formula, symmetry, system, method, remark, result, measured
InAl3Sb4, I-42m, "As substituting for Sb, 25% As", HSE, -, computed widest band gap in the vicinity of the Fermi level 1.470 eV; computed occupied-unoccupied gap 1.470 eV, -
monoclinic S3 Zr1, No. 11, "silver incorporated on the zirconium sublattice (Ag_{Zr}), x_Ag = 12.5%", DD-PBE0, doubtful, computed widest band gap in the vicinity of the Fermi level 0.628 eV, "undoped S3 Zr1 (ZrSe3 type, P21/m): optical gap = 2.2 eV (optical absorption)"
triclinic Ag2 As2 Rb4 S7 Se1, No. 1, near configuration, vdW-DF2, -, computed widest band gap in the vicinity of the Fermi level 1.292 eV; computed occupied-unoccupied gap 1.292 eV, -
Zn2SiO4 phase II, -, -, r²SCAN, -, computed widest band gap in the vicinity of the Fermi level 3.394 eV; computed occupied-unoccupied gap 3.394 eV, "Zn2SiO4 (willemite, R-3): band gap = 5.4 eV"
tetragonal ordered AlAs0.25Sb0.75, No. 121, "neutral vacancy on the aluminum sublattice (V_{Al}) (site 2 of 2), periodic cell with 32 atoms", HSE, -, computed widest band gap in the vicinity of the Fermi level 1.026 eV; computed occupied-unoccupied gap 0.000 eV, -
triclinic Ba2 Na2 O2 S4 U1, No. 2, "cadmium incorporated on the sodium sublattice (Cd_{Na}), x_Cd = 16.7%", HSE, doubtful, computed widest band gap in the vicinity of the Fermi level 1.966 eV, -
orthorhombic Ga1 In2 P3, No. 31, -, r²SCAN, -, computed widest band gap in the vicinity of the Fermi level 1.239 eV; computed occupied-unoccupied gap 1.239 eV, -
monoclinic In1 Na3 O8 P2, No. 12, "neutral vacancy on the sodium sublattice (V_{Na}) (6-fold site), periodic cell with 42 atoms", DFT-LDA, -, computed widest band gap in the vicinity of the Fermi level 3.470 eV; computed occupied-unoccupied gap 0.000 eV, -
Rb2LiAsO4, Cmc21, "F substituting for O (site 3 of 3), 1 in 24", HSE, -, computed widest band gap in the vicinity of the Fermi level 2.261 eV; computed occupied-unoccupied gap 2.261 eV; total magnetization of the cell 1 Bohr magnetons; maximum atom-resolved spin moment 0.190 Bohr magnetons, -
trigonal Hg2 Mg3 Te6 Zn1, No. 156, "calcium incorporated on the magnesium sublattice (Ca_{Mg}) (site 3 of 3), 1/9 substitution", B3LYP, -, computed widest band gap in the vicinity of the Fermi level 1.321 eV; computed occupied-unoccupied gap 1.321 eV, -
InAl3As4, P-4m2, "neutral As vacancy (site 5 of 5), 32-atom cell", HSE, -, computed widest band gap in the vicinity of the Fermi level 0.629 eV; computed occupied-unoccupied gap 0.000 eV, -
monoclinic Al4 As7 Ga4 Sb1, No. 8, -, HSE, -, computed widest band gap in the vicinity of the Fermi level 1.374 eV; computed occupied-unoccupied gap 1.374 eV, -
trigonal ordered Si0.5Ge0.25Sn0.25, No. 164, "neutral silicon-on-tin antisite (Si_{Sn}), periodic cell with 32 atoms", HISS, -, computed widest band gap in the vicinity of the Fermi level 0.824 eV; computed occupied-unoccupied gap 0.824 eV, -
Cd5STe4, I-4m2, "Cl substituting for S, 1 in 5", HSE, -, computed widest band gap in the vicinity of the Fermi level 1.330 eV; computed occupied-unoccupied gap 0.000 eV, -
monoclinic Ag1 S2, No. 9, "antimony incorporated on the sulfur sublattice (Sb_{S}) (site 3 of 4), 1/32 substitution", HSE, -, computed widest band gap in the vicinity of the Fermi level 1.533 eV; computed occupied-unoccupied gap 0.000 eV, -
monoclinic Cd1 Mg2 S6 Zn3, No. 8, "neutral vacancy on the sulfur sublattice (V_{S}) (next to 4 Zn), periodic cell with 24 atoms", GGA-PBEsol, doubtful: it relaxed to a cell whose proportions differ from the given one's by over 8%, computed widest band gap in the vicinity of the Fermi level 1.687 eV; computed occupied-unoccupied gap 1.687 eV, -
orthorhombic MgGeN2, No. 33, "arsenic incorporated on the magnesium sublattice (As_{Mg}), x_As = 25%", TASK, -, computed widest band gap in the vicinity of the Fermi level 0.798 eV; computed occupied-unoccupied gap 0.000 eV, "MgGeN2 (Pna21): band gap = 4.28 eV (film, optical transmittance)"
tetragonal Mo1 O4 Zr1, No. 141, -, TASK, -, computed widest band gap in the vicinity of the Fermi level 1.736 eV; computed occupied-unoccupied gap 1.736 eV, -
2H-BaNiO3, P63/mmc, "Sc substituting for Ba, 1 in 6", HSE, -, computed widest band gap in the vicinity of the Fermi level 3.013 eV; computed occupied-unoccupied gap 3.013 eV; total magnetization of the cell 1 Bohr magnetons; maximum atom-resolved spin moment 0.888 Bohr magnetons, -
trigonal Bi4 Sb2 Se1 Te8, No. 156, "neutral selenium-on-tellurium antisite (Se_{Te}) (site 6 of 8), periodic cell with 45 atoms", CAM-B3LYP, -, computed widest band gap in the vicinity of the Fermi level 2.693 eV; computed occupied-unoccupied gap 2.693 eV, -
triclinic B1 Li1 O3 Zn1, No. 2, "neutral interstitial lithium (Li_{i}), periodic cell with 48 atoms", HSE, -, computed widest band gap in the vicinity of the Fermi level 5.031 eV; computed occupied-unoccupied gap 0.000 eV, -
YScIn2N4, P2/m, "neutral In vacancy (site 1 of 2), 32-atom cell", HSE, -, computed widest band gap in the vicinity of the Fermi level 1.641 eV; computed occupied-unoccupied gap 0.000 eV; total magnetization of the cell 3 Bohr magnetons; maximum atom-resolved spin moment 0.444 Bohr magnetons, -
CdZn3Se4, Cm, "neutral Zn-on-Cd antisite, 32-atom cell", mBEEF, -, computed widest band gap in the vicinity of the Fermi level 1.760 eV; computed occupied-unoccupied gap 1.760 eV, "CdZn3Se4 (alloy, F-43m): band gap = 2.46 eV (film, 15 K, photoluminescence)"
monoclinic Cd5 Se4 Te2 Zn1, No. 8, "neutral vacancy on the cadmium sublattice (V_{Cd}) (site 5 of 5), periodic cell with 36 atoms", GGA-PBEsol, -, computed widest band gap in the vicinity of the Fermi level 0.598 eV; computed occupied-unoccupied gap 0.000 eV, -